Computed values

Formula & Space group & Case & expt. & Method & Volume [Å³ per atom] \\
\hline
trigonal SZr$_2$ & P-3m1, No. 164 & - & - & PBEsol & 20 \\
trigonal SSe$_5$Ti$_3$ & P31m, No. 157 & - & - & r2SCAN+D3(BJ) & 21 \\
CrB-type calcium monosilicide & Cmcm, No. 63 & - & volume = 24.22 Å³/atom (diffraction) & LDA & 22 \\
Ir2Rh2Cu & Cm & - & - & PET-OMat-S (machine-learned potential) & 14 \\
monoclinic Na$_2$SSe$_3$SnZn & Cm, No. 8 & - & - & r2SCAN & 28 \\
orthorhombic ordered BeHgS$_{0.5}$Te$_{1.5}$ & Pmm2, No. 25 & - & - & HSE06 & 26 \\
orthorhombic AlGa$_2$N$_3$ & Imm2, No. 44 & - & - & PET-MAD-S 1.6+D3(BJ) (machine-learned potential) & 11 \\
Rb2YScSe4 & P2/m & - & - & r2SCANh & 29 \\
4H-germanium & P6$_3$/mmc, No. 194 & (11-20) biaxial strain, ε = +2.4% & unstrained Ge (Fd-3m): volume = 22.64 Å³/atom (298 K, diffraction) & GFN1-xTB (tight binding) & 25 \\
InAl3P2SbAs & Amm2 & - & - & SG4 & 24 \\
trigonal ordered Mg$_{0.25}$Hg$_{0.125}$Zn$_{0.625}$S & P3m1, No. 156 & - & - & PET-OMat-S+D3(BJ) (machine-learned potential) & 21 \\
high-temperature hexagonal barium aluminate & - & uniaxial strain ∥ [0001]: +1.5% & unstrained BaAl2O4 (P6322): volume = 14.88 Å³/atom (diffraction) & PBEsol & 15 \\
monoclinic F$_8$MgSb$_2$ & C2/m, No. 12 & - & - & r2SCAN+D4+SOC & 14 \\
In2Ga5N4As3 & Cm & - & - & PBEsol & 17 \\
tetragonal AlCu$_2$S$_4$Tl & I-42m, No. 121 & - & - & PBEsol & 20 \\
tetragonal AuC$_2$K & P4$_2$/mmc, No. 131 & (001) biaxial strain, ε = -2.4% & - & PET-OMat-S (machine-learned potential) & 26 \\